DFT results

[r²SCAN+rVV10] Nb3AlC2 [P63/mmc, hexagonal], (10-11) slab: surface energy per unit area = 2.7 J/m^2
[r²SCAN+rVV10] double perovskite Ca2InTaO6, (1 1 -1) slab: surface energy per unit area = 1.6 J/m^2
[GGA-PBEsol] Hf2ZrC2 [C2/m, monoclinic]: bulk resistivity at room temperature = 19 μΩ-cm
[r²SCAN+rVV10] PbY2Te4 [P2/m, monoclinic]: calculated band gap E_g = 1.4 eV
[r²SCAN+rVV10] zirconium pentatelluride [Cmcm, orthorhombic], (0 1 0) slab: surface energy per unit area = 0.1 J/m^2
[r²SCAN] Ba6SnNb4O18 [R-3m, rhombohedral]: ρ = 6.39 g/cm^3, E_hull (compound itself excluded from the hull) = -5 meV atom⁻¹, cohesive energy E_c = 6.27 eV per atom
[r²SCAN] SrNdPt4 [F-43m, cubic]: ρ = 14.29 g/cm^3, E_hull (compound itself excluded from the hull) = 7 meV atom⁻¹, N(E_F) = 0.73 per eV per atom
[r²SCAN] La2SnO [Cmcm], temperature: 300 (remark: without scattering by electrons; metallic, and in good metals electrons carry most of the heat; the lattice part leaves out scattering by electrons, so may be too high): lattice contribution to the thermal conductivity at room temperature, maximized over direction (Boltzmann equation, r2SCAN functional) = 3.85 W/(m·K), direction-averaged phonon thermal conductivity of the isotopically pure crystal at room temperature from the Boltzmann transport equation with r2SCAN = 3.24 W/(m·K), κ_L along a at room temperature (BTE, r2SCAN) = 3.85 W/(m·K), phonon thermal conductivity along b at room temperature from r²SCAN Boltzmann transport calculations = 2.63 W/(m·K), r2SCAN BTE lattice thermal conductivity along c at room temperature = 3.18 W/(m·K)
[r²SCAN] Ca2Ge3O8 [C2/m, monoclinic]: calculated band gap E_g = 3.9 eV
[Boltzmann equation in r²SCAN] tetragonal lanthanum vanadate: relative coherence contribution to the lattice thermal conductivity at room temperature (BTE, r2SCAN) = 3.59 %, ratio of the largest to the smallest principal lattice thermal conductivity at room temperature calculated with r2SCAN = 1.41, minimum over directions of the r2SCAN lattice thermal conductivity (LTC) at room temperature = 7.08 W/(m·K), mode-averaged phonon linewidth normalized by frequency at room temperature with the r2SCAN meta-GGA = 1.9 %, directionally averaged lattice thermal conductivity κ_L at room temperature from the r2SCAN phonon BTE = 8.04 W/(m·K)
[spin-polarised G0W0 from r²SCAN] SnVO4 [Cmmm, orthorhombic], start: r²SCAN: energy of the lowest unoccupied d state above the CBM (G0W0 from r2SCAN) = 0.00 eV
[DD-r²SCANH with spin-orbit coupling] chalcopyrite copper aluminum telluride: DD-r2SCANH minimum direct gap minus fundamental gap = 0.00 eV
[r²SCAN] ScRh6P4 [P-6]: ⟨ε_2^inter⟩ (λ = 800–2500 nm) = 26.8, volume-normalized absorption cross-section of a small spherical particle in water, averaged over λ = 700–1350 nm = 4.3 μm² per μm³, volume-normalized absorption cross-section of a small spherical particle in water, averaged over λ = 400–700 nm = 10.9 μm² per μm³
[strained cells' levels (r²SCAN, without spin-orbit coupling)] wolframite InTaO4 [P2/c]: valence-band deformation potential = 1.8 eV
[r²SCAN] ScPtZn [Cmcm], (021) surface: surface energy per unit area = 1.5 J/m^2
[Boltzmann equation in r²SCAN, with S's mass set to 79] Mg2SeS [Pna21], temperature: 300, mass of: S, mass: 79.0: orientation-averaged phonon thermal conductivity at room temperature from the Boltzmann transport equation using r²SCAN and a modified mass for one element = 19.90 W/(m·K), maximum directional κ_L at room temperature from the r2SCAN phonon Boltzmann transport equation with one element's mass modified = 21.89 W/(m·K), κ_lat along the lowest-conductivity axis (T = 300 K, BTE, r²SCAN, mass of one atomic species changed) = 18.84 W/(m·K), ratio of κ_ph along the most conductive direction to that along the least conductive at room temperature with one element assigned a different mass (Boltzmann transport, r²SCAN meta-GGA) = 1.16, direction-averaged κ_L at room temperature without isotope scattering (r2SCAN phonon BTE, modified atomic mass for one element) = 21.31 W/(m·K), average frequency-normalised phonon broadening at room temperature from Boltzmann transport in r2SCAN with a modified mass for one element = 0.74 %
[full matrix elements in PBEsol, on HSE06's bands] InSbS3 [Pnma, orthorhombic]: mobility of holes computed using the full matrix elements = 15 cm2/V·s
[r²SCAN] Ta3Ir4Al [P4/mmm, tetragonal]: ΔH_f = -0.8 eV per atom
[HSE] BaZn2O3 [Immm, orthorhombic]: lattice thermal conductivity along the most conductive direction at room temperature from the Boltzmann transport equation with HSE06 = 4.08 W/(m·K)
[r²SCAN] Mn3Al2B2 [Cmmm, orthorhombic], (0 1 0) slab: surface energy per unit area = 1.8 J/m^2
[r²SCAN+rVV10] 1T-SnSe2 [P-3m1]: total magnetic moment per atom = 0.0 μ_B/atom
[r²SCAN+rVV10, Reuss's bound at 300 K] rhombohedral Sb [R-3m]: bulk modulus in the Reuss approximation at room temperature from the r2SCAN meta-GGA = 32.1 GPa [measured: bulk modulus = 38.3 GPa (measurement temperature between 1 and 300 K)]
[r²SCAN] hexagonal Mn3Ga: incompressibility = 85 GPa
[a photodiode's simulation (drift-diffusion, with HSE06's gap and carriers and r²SCAN's spectrum)] BiScO4 [P2/c, monoclinic], wavelength: 248, thickness: 2000, diameter: 50, bias: 3, gap: HSE06, bands: hse06: bandwidth (BW) as a photodiode = 5.52 GHz, photodiode quantum efficiency (QE) at 248 nm = 100 %, product of 3 dB bandwidth and QE = 5.52 GHz, saturation photocurrent density = 434.3 A/cm²
[Eliashberg theory (on r²SCAN's linear response, with PBEsol's spin-orbit correction)] Ta2W5 [R-3m, rhombohedral]: Sommerfeld constant from r2SCAN with any spin-orbit coupling correction included = 6.58 mJ/(mol K²), superconducting transition temperature from anisotropic Eliashberg theory in r2SCAN, including any correction for spin-orbit coupling = 0.0 K, electron-phonon mass enhancement parameter λ = 0.16, superconducting critical temperature T_c from the isotropic Eliashberg equations = 0.0 K, λ⟨ω²⟩ (r2SCAN, with any SOC correction) = 61 meV², logarithmic average phonon frequency ω_log in r2SCAN, including any spin-orbit correction = 17.7 meV
[HSE] chalcopyrite ZnGeAs2 [I-42d]: calculated minimum direct band gap = 1.04 eV [measured: band gap = 1.15 eV]
[the Bethe-Salpeter equation for an X-ray absorption spectrum (on r²SCAN's bands)] TbRhO3 [Pnma] (remark: at one of O's 2 sites): σ_abs at the first O K-edge XAS peak (BSE) = 1.87 Mb
[r²SCAN+rVV10] NbTe3 [Cmcm, orthorhombic]: ΔH_f = -0.4 eV per atom
[r²SCAN] Zr3Co3In [Cmcm, orthorhombic]: ΔH_f = -0.2 eV per atom
[r²SCAN] Ce5Nb2O12 [C2/m, monoclinic]: ΔH_f = -3.5 eV per atom
[r²SCAN] NbNiGe2 [P4/nmm] (remark: the magnetic order is undecided): highest magnetic moment on any atom = 0.44 Bohr magnetons, saturation magnetization = 0.00 T, absolute DOS spin polarization at E_F = 0.00 %, energy advantage of parallel spin alignment over the best alternative arrangement = -2 meV per magnetic atom
[Boltzmann equation in r²SCAN+U] NiO [Fm-3m] (remark: without scattering by spins): κ_L,max/κ_L,min at room temperature from the r²SCAN+U phonon BTE = 1.00, lowest directional κ_L at room temperature (r2SCAN+U, phonon BTE) = 41.94 W/(m·K), mean phonon thermal conductivity κ_ph at room temperature calculated using r2SCAN with a Hubbard U correction = 41.94 W/(m·K) [measured: thermal conductivity = 30 W/(m K) (300 K)]